{"compound": "Sn4Ni4TiZr3", "space_group": "P-43m, #215", "method": "DFT (PBEsol)", "isotropic aggregate VP [km/s]": 5.517, "vt (polycrystal) [km/s]": 3.148, "elastic Debye temperature θD [K]": 395.8}
{"compound": "alpha-CsCl", "space_group": "Pm-3m, #221", "method": "DFT (PBE)", "theoretical direct gap Eg,dir [eV]": 5.432, "expt.": "band gap = 8.3 eV"}
{"compound": "ceria (CeO2)", "space_group": "Fm-3m", "system": "+2% uniaxial strain along [111]", "method": "LAK", "V/N [A^3/atom]": 13.9, "expt.": "unstrained CeO2 (Fm-3m): volume = 13.20 Å³/atom (diffraction)"}
{"compound": "B1 KI", "system": "under 4 GPa pressure", "method": "DFT (PBEsol)", "cell parameter a [Å]": 6.563, "mass density [g/cm³]": 3.901, "⟨dNN⟩ [Å]": 3.281, "minimum first-shell coordination distance d_min of K [Å]": 3.281, "longest K–X distance (X = first-shell neighbor) [Å]": 3.281, "relative change in volume ΔV/V0 [%]": -18.12, "expt.": "KI (Fm-3m) at ambient pressure: a = 7.07 Å (298 K), density = 3.1257 g/cm³"}
{"compound": "Ti", "space_group": "Fm-3m", "system": "+1.6% biaxial strain in the (111) plane", "method": "DFT (PBE)", "basal-plane ρλ [10⁻¹⁶ Ω m²]": 5.573, "c-axis resistivity scaling figure of merit (ρ0λ) [10⁻¹⁶ Ω m²]": 6.027, "E(ε) − E(0) [meV atom⁻¹]": 5.913, "average in-plane stress (tensile positive) [GPa]": 3.318}
{"compound": "AlGa3Sb4", "space_group": "P-4m2, #115", "method": "DFT (PBEsol)", "C33 [GPa]": 80.70, "C44 [GPa]": 38.49, "polycrystalline Poisson's ratio ν (Hill average)": 0.256, "Vickers hardness predicted by an empirical model [GPa]": 4.629, "isotropic aggregate VP [km/s]": 4.233, "vt (polycrystal) [km/s]": 2.423}
{"compound": "ZnCd3Se4", "space_group": "P-43m", "method": "DFT (LDA)", "remark": "doubtful: it includes the strain energy of another functional's geometry", "energy of mixing ΔE_mix (reference states: ZnSe and CdSe, both in space group F-43m) [meV atom⁻¹]": 7.925}
{"compound": "SnO2", "space_group": "I-42d, #122", "method": "DFT (r2SCAN)", "E_form [eV per atom]": -1.43, "expt.": "SnO2 (P42/mnm): formation enthalpy = -580.8 kJ/mol (298 K, combustion calorimetry)"}
{"compound": "NiAs-type ScTe", "method": "DFT (PBEsol)", "V/N [A^3/atom]": 24.6}
{"compound": "Al3Cu", "space_group": "I4/mmm, #139", "method": "DFT (PBEsol)", "mean density of states in a window of roughly ±0.2 eV centred on EF [states/eV per atom]": 0.353, "average Fermi velocity [10⁵ m/s]": 11.96, "shear modulus (VRH average) [GPa]": 36.10, "E_VRH [GPa]": 96.83, "C11 [GPa]": 172.3, "C12 [GPa]": 76.18}
{"compound": "SnSiO4", "space_group": "I-4, #82", "system": "-2.4% uniaxial strain parallel to [001]", "method": "DFT (PBEsol)", "E(ε) − E(0) [meV atom⁻¹]": 0.796, "uniaxial normal stress (compression negative) [GPa]": -0.488}
{"compound": "VTi2B6", "space_group": "R-3m, #166", "method": "DFT (LDA)", "E_form [eV per atom]": -1.03}
{"compound": "2H-GeC", "system": "under 4.5 GPa pressure", "method": "hybrid DFT (HSE06)", "theoretical direct gap Eg,dir [eV]": 4.140}
{"compound": "β-brass (CuZn)", "space_group": "Pm-3m", "system": "-1% biaxial strain in the (111) plane", "method": "MACE-MPA-0 (machine-learned potential)", "E(ε) − E(0) [meV atom⁻¹]": 2.088, "average in-plane stress (tensile positive) [GPa]": -2.620}
{"compound": "NbTaTiC3", "space_group": "I4mm, #107", "method": "DFT (PBEsol)", "cell parameter a [Å]": 3.115, "lattice parameter c [Å]": 13.18, "mass density [g/cm³]": 9.291, "⟨dNN⟩ [Å]": 2.162}
{"compound": "SnPb2Se2Te", "space_group": "I4/mmm, #139", "method": "DFT (LDA)", "remark": "without LO-TO splitting", "highest-frequency Γ mode without LO–TO splitting [1/cm]": 112}
{"compound": "AlGaPSb", "space_group": "Pmm2, #25", "system": "-1.2% uniaxial strain parallel to [010]", "method": "DFT (PBE)", "theoretical direct gap Eg,dir [eV]": 0.365}
{"compound": "SiGe", "space_group": "P-3m1, #164", "system": "+1.2% uniaxial strain parallel to [0001]", "method": "Tersoff (force field)", "V/N [A^3/atom]": 21.4}
{"compound": "PbTiO3", "space_group": "P4mm", "system": "+1.5% biaxial strain in the (001) plane", "method": "DFT (PBEsol)", "E(ε) − E(0) [meV atom⁻¹]": 2.946, "average in-plane stress (tensile positive) [GPa]": 2.747}
{"compound": "TaW3", "space_group": "P4_2/mmc, #131", "method": "MACE-MPA-0 (machine-learned potential)", "C44 [GPa]": 60.28, "polycrystalline Poisson's ratio ν (Hill average)": 0.353, "isotropic aggregate VP [km/s]": 4.519, "vt (polycrystal) [km/s]": 2.153, "elastic Debye temperature θD [K]": 281.6}
{"compound": "α-GeTe", "space_group": "R3m, #160", "method": "DFT (LDA)", "theoretical direct gap Eg,dir [eV]": 0.450}
{"compound": "antifluorite Na2Se", "space_group": "Fm-3m, #225", "method": "PET-OMAD-S (machine-learned potential)", "isotropic aggregate VP [km/s]": 3.963, "vt (polycrystal) [km/s]": 2.282, "elastic Debye temperature θD [K]": 254.7}
{"compound": "γ-VH2", "space_group": "Fm-3m, #225", "method": "DFT (PBE)", "mean density of states in a window of roughly ±0.2 eV centred on EF [states/eV per atom]": 0.485, "average Fermi velocity [10⁵ m/s]": 3.365, "Drude plasma energy ħω_p averaged over directions [eV]": 4.978, "mean ρ0 × λ over crystal directions [10⁻¹⁶ Ω m²]": 7.213}
{"compound": "wurtzite ZnS", "space_group": "P6_3mc, #186", "method": "DFT (LDA)", "directional harmonic mean hole mass ⟨1/mh*⟩⁻¹ [mₑ]": 0.432, "expt.": "hole mass = 0.49 m_e (in the basal plane, top)"}